Formula, Space group, Case, Theory, Result, experiment
YWC2, Pnma, (101) surface, DFT-PBEsol, work function 2.59 eV, -
Li3Cu2O4, C2/m, -, DFT-r2SCAN, elastic shear modulus 42 GPa; Young's modulus 105 GPa, -
BiInO4, Cmmm, -, r²SCAN+rVV10, bulk modulus 162 GPa, -
Ba17HgCr12S36, P1, (2-10) surface, DFT-r2SCAN, surface energy per unit area 0.58 J m-2, -
BiMg2O4, Pmna, -, DFT-r2SCAN, mean atomic volume 12.7 Å3/atom, -
CsDyZnSe3, Cmcm, -, r²SCAN+rVV10, ΔHf -1.66 eV per atom, -
As2Se5, Fdd2, -, DFT-r2SCAN, bulk modulus 8 GPa, -
Pd4Se, P-42_1c, -, DFT-r2SCAN, energy of hydrogen adsorption with the regularized-restored SCAN (r²SCAN) functional -0.60 eV; energy of sulfur adsorption with the regularized-restored SCAN (r²SCAN) functional -1.61 eV; E_ads(H) − E_ads(S) (r2SCAN) 1.01 eV, -
Bi6MoO12, R-3, -, DFT-r2SCAN, calculated density 8.76 g/cm^3; energy relative to the most stable decomposition products 30 meV atom⁻¹; cohesive energy 4.26 eV per atom, -
Nd5Se4, R-3m, -, DFT-r2SCAN, mean atomic volume 28.5 Å3/atom, -
CuMg2InSe4, I-42m, -, r²SCAN+rVV10, elastic shear modulus 19 GPa; Young's modulus 51 GPa, -
Ti4WIr3, I4/mmm, -, DFT-r2SCAN, calculated density 13.18 g/cm^3; energy relative to the most stable decomposition products -7 meV atom⁻¹; cohesive energy 6.81 eV per atom; total DOS at the Fermi energy 0.49 per eV per atom, -
Mn6Fe2Co, P2_1/m, -, DFT-r2SCAN, elastic shear modulus 67 GPa; Young's modulus 164 GPa, -
BiCoO(AsO4), P-1, -, r²SCAN+rVV10, elastic shear modulus 34 GPa; Young's modulus 88 GPa, -
Ti2NbPd, Fm-3m, -, DFT-r2SCAN, elastic shear modulus 54 GPa; Young's modulus 144 GPa, -
Na3AuO, Pm-3m, -, DFT-r2SCAN, ΔHf -0.92 eV per atom, -
ZrMnSi, Pnma, -, DFT-r2SCAN, elongation ratio of the Wulff shape 1.031; equilibrium morphology flatness 1; relative area of the most exposed facet family in the Wulff construction 33 %; Wulff-shape surface energy Σγ_hkl A_hkl/ΣA_hkl 2.03 J m-2; formation energy of a 5 nm nanoparticle -0.509 eV per atom; sphericity of the Wulff shape 0.95, -
Y6In2O, Fm-3m, -, r²SCAN+rVV10, calculated density 5.75 g/cm^3; energy relative to the most stable decomposition products 51 meV atom⁻¹; cohesive energy 4.81 eV per atom; total DOS at the Fermi energy 0.58 per eV per atom, -
Ga2TeS5, P1, -, DFT-HSE06, theoretical electronic band gap 2.44 eV, -
SmGa2, P6/mmm, -, r²SCAN+rVV10, mean atomic volume 21.4 Å3/atom, volume = 21.66 Å³/atom (diffraction)
FeB-type ZrGe, -, -, DFT (LDA), Wulff-shape surface energy Σγ_hkl A_hkl/ΣA_hkl 1.659 J m-2; relative area of the most exposed facet family in the Wulff construction 40 %; equilibrium morphology flatness 1; elongation ratio of the Wulff shape 1.12; sphericity of the Wulff shape 0.91; formation energy of a 5 nm nanoparticle -0.669 eV per atom, -
Heusler ScPd2Sn, Fm-3m, -, DFT-r2SCAN, calculated density 8.93 g/cm^3; energy relative to the most stable decomposition products -36 meV atom⁻¹; cohesive energy 4.74 eV per atom; total DOS at the Fermi energy 0.42 per eV per atom, -
tetragonal TiSnO3, -, -, DFT-HSE06, theoretical electronic band gap 2.13 eV, "TiSnO3 (R-3): band gap = 1.82 eV (powder, diffuse reflectance)"
wurtzite-stannite Ag2ZnGeS4, -, -, r²SCAN+rVV10, elastic shear modulus 19 GPa; Young's modulus 52 GPa, -